Simulation summary

monoclinic Na$_{3}$BrI$_{2}$ [Cm] (Imm2 ordering) was studied in MVS, where its computed band gap equals 5.05 eV.
orthorhombic Li$_{2}$SrPH [Cmcm] was studied in SevenNet-0 (machine-learned potential), where its volume equals 16.7 Å³ per atom.
orthorhombic Na$_{3}$Li$_{5}$MnO$_{6}$ [Cmc2$_{1}$] was studied in r²SCAN, where its largest spin moment on one atom equals 2.700 μB.
Within GFN1-xTB (tight binding), trigonal In$_{4}$NP$_{2}$As [P3m1] (remark: without LO-TO splitting) is found to have a top optical phonon of 409 cm⁻¹.
Within MACE-MPA-0 (machine-learned potential), cubic In$_{7}$Te [Fm-3m] is found to have a shear modulus (Hill average) of 4.16 GPa, a Young's modulus (Hill average) of 11.90 GPa, an elastic constant C11 of 29.90 GPa, an elastic constant C12 of 26.71 GPa, an elastic constant C44 of 7.74 GPa and a Poisson's ratio (Hill average) of 0.429.
Within SevenNet-l3i5 (machine-learned potential), tetragonal MgSc$_{2}$Pb$_{2}$ [P4/mbm] is found to have a volume of 25.2 Å³ per atom.
Within rVV10, monoclinic C$_{20}$H$_{8}$N$_{2}$S$_{4}$ [P2$_{1}$] (pressurized to 1.5 GPa) is found to have a lowest optical phonon at the zone centre (negative if imaginary) of 12.32 cm⁻¹.
orthorhombic Ga$_{4}$AlInN$_{6}$ [Cmmm] (uniaxially strained by +0.8% along [001]) was studied in HSE, where its computed band gap equals 1.39 eV.
orthorhombic Co$_{4}$CP [Fddd] was studied in r²SCAN, where its density of states within about 0.4 eV of the Fermi level equals 0.720 states/eV per atom.
Within HSE06+D3, GeIBr2 [C2/m] (at 1 GPa) is found to have a mean electron mass of 0.96 electron masses.
Within HSE, monoclinic gallium(III) sulfide [Cc] (+1.12% [001]/[010] shear strain) is found to have a computed band gap of 3.00 eV. When unstrained Ga2S3 (Cc) is measured, the band gap is 2.8 eV.
tetragonal Ca$_{2}$HfTiO$_{6}$ [P4/mbm] was studied in GGA-PBEsol (remark: doubtful), where its hole mass (harmonic mean over directions) equals 0.756 m_e.
monoclinic Ba$_{4}$Ru$_{2}$SO$_{7}$ [C2/m] was studied in GGA-PBEsol, where its bulk modulus equals 113 GPa.
Within DFT-LDA, tetragonal MnAl$_{2}$ [P4/mmm] (120° spin spiral) (remark: doubtful) is found to have a volume of 15.0 Å³ per atom.
monoclinic BeZn$_{3}$SSe$_{3}$ [Cm] was studied in PET-OMat-S (machine-learned potential), where its bulk modulus equals 62 GPa.
Within GGA-PBEsol, rhombohedral Pd$_{2}$Co$_{3}$Ni$_{2}$ [R3m] (ε$_{biax}$ = -3% in the (11-20) plane) is found to have a strain normal to the (11-20) plane of 2.831 %.
Within r²SCAN, rhombohedral W$_{6}$Os$_{7}$ [R-3m] is found to have an energy of formation of 0.22 eV per atom.
rhombohedral Ti$_{2}$Cr$_{2}$C$_{3}$ [R-3m] was studied in GGA-PBEsol, where its volume equals 10.0 Å³ per atom.
Within r2SCAN+D3(BJ), cubic neon (Ne) [Im-3m] (ε$_{biax}$ = +1% in the (001) plane) is found to have a mean electron mass of 0.76 electron masses. As measured, unstrained Ne (solid, Fm-3m) has an electron mass of 0.5 m_e (from Wannier series of CH3I impurity, impurity exciton spectra).
orthorhombic Au$_{2}$SnBi [Pmmn] was studied in rMS-RPBEl (remark: doubtful: the average over energy may be far from the value at the Fermi level itself, and can even change the other way), where its density of states within about 0.2 eV of the Fermi level equals 0.426 states/eV per atom.
Within r²SCAN, tetragonal ThMn$_{2}$Si$_{2}$ [I4/mmm] (up-up-down spin configuration) (remark: doubtful) is found to have a volume of 16.6 Å³ per atom. In the lab, ThMn2Si2 (I4/mmm) shows a volume of 16.97 Å³/atom (diffraction).
Within EAM (force field), trigonal W$_{3}$Co$_{4}$Ag [P3m1] is found to have a shear modulus (Hill average) of 48.08 GPa, a Young's modulus (Hill average) of 130.7 GPa, an elastic constant C11 of 213.8 GPa, an elastic constant C12 of 143.9 GPa, an elastic constant C13 of 101.2 GPa and an elastic constant C33 of 270.6 GPa.
Within PBEsol+SOC, Pt2SSeTe2 [R3m] is found to have a density of states within about 0.2 eV of the Fermi level of 0.523 states/eV per atom.
Within r²SCAN, orthorhombic LaRhSi$_{2}$ [Cmcm] is found to have a volume of 19.3 Å³ per atom.
Within PET-MAD-S 1.6 (machine-learned potential), rhombohedral GaAl$_{6}$P$_{4}$As$_{3}$ [R3m] is found to have a volume of 21.5 Å³ per atom.
tetragonal oxygen (O) [I4/mmm] was studied in optB88-vdW, where its density of states within about 0.2 eV of the Fermi level equals 0.422 states/eV per atom and its mean Fermi velocity equals 5.190 10⁵ m/s.
rhombohedral HfTi$_{2}$Cr$_{2}$N$_{5}$ [R3m] was studied in r²SCAN, where its energy of formation equals -1.45 eV per atom.
orthorhombic ZrMnIr [Imma] was studied in MS-PBEl, where its density of states within about 0.2 eV of the Fermi level equals 0.860 states/eV per atom and its largest spin moment on one atom equals 2.742 μB.
Within MS-PBEl, hexagonal manganese diboride (MnB$_{2}$) [P6/mmm] (in the NbB$_{2}$ lattice) is found to have a density of states within about 0.2 eV of the Fermi level of 0.473 states/eV per atom, a mean Fermi velocity of 3.468 10⁵ m/s, a spin polarisation near the Fermi level of 53.56 % and a largest spin moment on one atom of 3.339 μB. When unstrained MnB2 (P6/mmm) is measured, the ordered moment is 2.6 μB (powder, for Mn, neutron diffraction).
Within MACE-MPA-0 (machine-learned potential), Pb5Se3Te2 [R-3m] is found to have a volume of 32.2 Å³ per atom.
Within GGA-PBEsol, monoclinic Sr$_{3}$CaHg$_{4}$O$_{8}$ [Pm] is found to have an energy of formation of -1.63 eV per atom.
Within GGA-PBEsol, monoclinic Zr$_{2}$W$_{3}$Ni [C2] (pressurized to 8 GPa) is found to have a density of states within about 0.2 eV of the Fermi level of 0.983 states/eV per atom.